DFT results

## α-GeS, (100) biaxial strain, ε = +2.4%
DFT-LDA results
volume: 19.6 Å³ per atom
experiment: unstrained GeS (Pnma): volume = 20.48 Å³/atom (diffraction)

## Sn₄C₃Ge in P3m1
DFT-LDA results
volume: 18.0 Å³ per atom

## CaPb₃ in Pm-3m
PET-OMAD-S (machine-learned potential) results
volume: 28.7 Å³ per atom
experiment: volume = 29.25 Å³/atom (diffraction)

## ZnO, uniaxial strain ε = -0.8% along [1-100]
r²SCAN+D3(BJ)-ATM results
volume: 11.7 Å³ per atom
experiment: unstrained ZnO (P63mc): volume = 11.90 Å³/atom (293 K, diffraction)

## D023 HfAl₃ in I4/mmm, uniaxial strain ε = -1% along [001]
DFT (PBEsol) results
volume: 16.7 Å³ per atom

## Ge5Si in P-3m1, -3% biaxial strain in the (0001) plane
SCAN results
volume: 21.1 Å³ per atom

## Au4In7Sb in Amm2, +3% uniaxial strain along [010]
DFT (r2SCAN) results
volume: 24.3 Å³ per atom

## InAl₃O₆ in R3, (0001) biaxial strain, ε = +2%
DFT-LDA results
volume: 9.5 Å³ per atom

## Mg₂Cd₃Hg₃Se₈ in P222
PET-OMAD-S+D3(BJ) (machine-learned potential) results
volume: 27.0 Å³ per atom

## Li₅BiO in F-43m, under an applied pressure of 8 GPa
PET-OMAD-S+D3(BJ) (machine-learned potential) results
volume: 12.9 Å³ per atom

## HfZrCN in P-6m2, (0001) biaxial strain, ε = -3%
AM05 results
volume: 11.6 Å³ per atom

## K₅Cl₄I in P4/mmm
DFT (PBE) results
volume: 34.6 Å³ per atom

## CSi₃ in P3m1, (0001) biaxial strain, ε = -1.2%
Tersoff (force field) results
volume: 14.4 Å³ per atom

## CsCl-type CsBr in Pm-3m
DFT (PBEsol) results
volume: 38.1 Å³ per atom

## CoPtPdZn in Pmm2, (100) biaxial strain, ε = -2%
SevenNet-l3i5 (machine-learned potential) results
volume: 14.0 Å³ per atom

## NbMoPt₆ in P-6m2, uniaxial strain ε = +2% along [0001]
PET-OMat-S (machine-learned potential) results
volume: 15.9 Å³ per atom